- BaCu2O3 (barium copper oxide) in Cmmm, orthorhombic: HSE06 cell volume per atom 15 A^3/atom
- ordered In0.5Ga0.5P in P3m1, trigonal, -2.25% uniaxial strain parallel to [1-100]: r2SCAN cell volume per atom 23 A^3/atom
- AuSCl in P-1, triclinic: HSE06+D3(BJ) cell volume per atom 23 A^3/atom
- intermetallic NbCu2Pt in P4/mmm, tetragonal: r2SCAN cell volume per atom 14 A^3/atom
- BaAlSiF in P4/nmm, tetragonal: r2SCAN+D3(BJ)-ATM+SOC cell volume per atom 22 A^3/atom
- Zr2InC (zirconium indium carbide) in R3m, rhombohedral: AM05 cell volume per atom 18 A^3/atom
- In4GaAs3Sb2 in R3m, rhombohedral, (11-20) plane strained biaxially by +0.5%: PBEsol cell volume per atom 30 A^3/atom
- CuAgIn2S2Se2 in P1, triclinic: LDA cell volume per atom 24 A^3/atom
- Rb2N3I in P4/mbm, tetragonal: PBEsol cell volume per atom 26 A^3/atom
- nickel metasilicate in R-3, rhombohedral: MACE-MPA-0 (machine-learned potential) cell volume per atom 9 A^3/atom
- Li5Ag3 in Cmmm: r2SCAN cell volume per atom 16 A^3/atom
- Sr2PdSe (strontium palladium selenide) in R-3m, rhombohedral: PET-OMat-S (machine-learned potential) cell volume per atom 31 A^3/atom
- CrB-type calcium monosilicide: LDA cell volume per atom 22 A^3/atom [experiment: volume = 24.22 Å³/atom (diffraction)]
- SrCa2Ga4 in Immm: PBEsol+D3 cell volume per atom 25 A^3/atom
- intermetallic Ba2SrAg in P4/mmm, tetragonal: PBEsol cell volume per atom 43 A^3/atom
- TaMoSi2 (tantalum molybdenum silicide) in Pmm2, orthorhombic: PBEsol cell volume per atom 15 A^3/atom
- tetragonal WO3 in P4/ncc, -1.5% uniaxial strain along [110]: HSE06 cell volume per atom 13 A^3/atom [experiment: unstrained WO3 (P4/ncc): volume = 13.74 Å³/atom (diffraction)]
- MgY2SiO6 in R-3, rhombohedral: HSE06 cell volume per atom 10 A^3/atom
- intermetallic Ta8Al in I4/mmm, tetragonal, (001) plane strained biaxially by +0.5%: r2SCAN+SOC cell volume per atom 18 A^3/atom
- cesium hexafluoroaurate in R-3, rhombohedral: r2SCAN+D3(BJ)-ATM cell volume per atom 17 A^3/atom
- SrPtGe3 in I4mm, +1.2% uniaxial strain along [001]: r2SCAN cell volume per atom 21 A^3/atom
- GaAlTeS2 in Cmc21, orthorhombic: r2SCAN+D3(BJ) cell volume per atom 23 A^3/atom
- LaPtSb (lanthanum platinum antimonide) in P63/mmc, hexagonal: SevenNet-0 (machine-learned potential) cell volume per atom 26 A^3/atom
- SrCaNI in P-3m1, trigonal: SG4 cell volume per atom 24 A^3/atom
- intermetallic ZrMg2Ga in I4/mmm, tetragonal: PET-OMAD-S (machine-learned potential) cell volume per atom 20 A^3/atom
- Zr2N2Se in P63/mmc, hexagonal, (0001) plane strained biaxially by -1%: HSE06 cell volume per atom 15 A^3/atom
- intermetallic W2IrCo in Pmmm, orthorhombic: r2SCAN+rVV10 cell volume per atom 14 A^3/atom
- TlLiCu2Br4 (thallium lithium copper bromide) in I222, orthorhombic: r2SCAN cell volume per atom 28 A^3/atom
- wurtzite boron arsenide in P63mc, hexagonal, (10-10) plane strained biaxially by -0.5%: PET-OMat-S (machine-learned potential) cell volume per atom 14 A^3/atom [experiment: unstrained BAs (F-43m): volume = 13.63 Å³/atom (diffraction)]
- intermetallic AuMg4 in I4/mmm, tetragonal: r2SCAN cell volume per atom 20 A^3/atom
- La4PAsSb2 in P2/m, monoclinic: PET-OMAD-S (machine-learned potential) cell volume per atom 31 A^3/atom
- InGaAsP in P-4m2, tetragonal, -0.75% uniaxial strain parallel to [001]: HISS cell volume per atom 24 A^3/atom